[HSEsol] wolframite-type gallium orthotantalate: computed E_gap = 5.2 eV [measured: band gap = 4.61 eV (powder, diffuse reflectance)]
[r2SCAN+U, with Eu²⁺ and U = 5 eV] Eu2Pd5AuH (Ima2, No. 46): r2SCAN+U band gap including 4f electrons = 0.00 eV
[r2SCAN+U+rVV10] Ca2FeTeCl4 (P-3m1, No. 164): computed E_gap = 0.0 eV
[r2SCAN] lead(IV) oxide (I4_1/amd, No. 141): magnetization M = 0.0 μ_B/atom
[r2SCAN] Sc3ReAu2 (P-3m1, No. 164): formation energy per atom = -0.5 eV atom⁻¹
[r2SCAN+rVV10] ilmenite NaBiO3 (R-3): crystal density = 6.61 g/cm³, formation energy ΔE_cp relative to the most competing phases = -11 meV/atom, cohesion energy = 3.77 eV atom⁻¹ [measured: density = 6.5 g/cm³ (given as relative density)]
[r2SCAN+U] MnFeIn4O8 (F-43m): crystal density = 6.31 g/cm³, formation energy ΔE_cp relative to the most competing phases = 22 meV/atom
[r2SCAN] Pd3Se2S4 (P21/c): mean atomic volume = 21 Å³/atom
[PBE] CsKSn2O3 (R-3m, No. 166): formation energy per atom = -1.4 eV atom⁻¹
[a fit to the RPA's screening (on r2SCAN's bands)] Sr2HfO4 (P2_1/c, No. 14): inverse screening radius = 1.39 Å⁻¹
[optB86b-vdW] Sr3InGeI5 (P3m1) (remark: the crystal is unstable): decomposition energy for loss of solid I = 1.06 eV per I atom
[PBE] Co5Fe4S8 (F-43m, No. 216): maximum local magnetic moment = 1.28 μB, magnetisation μ_0M = 0.00 T, spin polarization ratio at the Fermi energy (absolute value) = 0.0 %, energy of the lowest non-ferromagnetic order relative to the ferromagnetic state = -9 meV per magnetic atom